DFT results

Compound; Symmetry; Functional; Remark; Volume [Å³ per atom]; lab value
orthorhombic GdPd₂Ga₂Si (gadolinium palladium gallium silicide); Cmmm; PBEsol; -; 16.7; -
monoclinic HgCdMg₂SeTe₃; Pm; HSE06; -; 32.7; -
Mg2Hf2Pt4SbAs3; C2; PBEsol; -; 19.4; -
monoclinic intermetallic Ni₃Al₂ZnGa; C2/m; r2SCAN; -; 13.1; -
ScTiNi4Al2; P4/mmm; PBEsol; -; 12.9; -
rhombohedral Pb₂CdSnTe₄ (lead cadmium tin telluride); R3m; r2SCAN; -; 32.5; -
monoclinic intermetallic Nb₂Ni₇; C2/m; SevenNet-l3i5 (machine-learned potential); -; 12.2; -
Co8Al; I4/mmm; SevenNet-l3i5 (machine-learned potential); -; 11.2; -
orthorhombic CsRbPdSe₂ (cesium rubidium palladium selenide); Imm2; HSE06; -; 31.4; -
monoclinic Mg₄Zn₃CdTe₈ (magnesium zinc cadmium telluride); C2; PET-OMat-S+D3(BJ) (machine-learned potential); -; 31.4; -
orthorhombic SnO₂ (tin oxide); Pnma; r2SCAN; -; 11.7; SnO2 (P42/mnm): volume 11.91 Å³/atom (diffraction)
cubic intermetallic ScIrCoSn; F-43m; PBEsol; -; 15.6; -
orthorhombic Au₂Cs₄AsP; Amm2; PET-OMat-S+D3(BJ) (machine-learned potential); -; 35.1; -
monoclinic intermetallic Ba₂InGaBi₂; Pm; PET-MAD-S 1.6 (machine-learned potential); -; 35.8; -
cubic KAg₃ZrSe₄ (potassium silver zirconium selenide); P-43m; B3LYP; -; 32.6; -
orthorhombic intermetallic Mn₂Fe₂PdNi₅; Pmmm; SevenNet-l3i5 (machine-learned potential); -; 11.8; -
Cd2SnS4; I-42m; PBEsol; -; 25.8; -
monoclinic ZrTiMo₂C₄ (zirconium titanium molybdenum carbide); C2/m; r2SCAN; -; 10.9; -
rhombohedral AgBr₃ (silver bromide); R-3m; PET-OMAD-S (machine-learned potential); -; 30.3; -
Rb2KOCl; Cmcm; PET-OMAD-S (machine-learned potential); -; 28.5; -
orthorhombic ZnBeGe₂N₄; Ama2; PBEsol; -; 10.3; -
monoclinic NaH₂I; P2₁/m; PET-MAD-S 1.6+D3(BJ) (machine-learned potential); doubtful; 23.0; -
orthorhombic Cs₂PdSb₂ (cesium palladium antimonide); Cmcm; PET-OMat-S (machine-learned potential); -; 41.2; -
rhombohedral intermetallic Co₃Pd₂Ni₃; R3m; EAM (force field); -; 12.2; -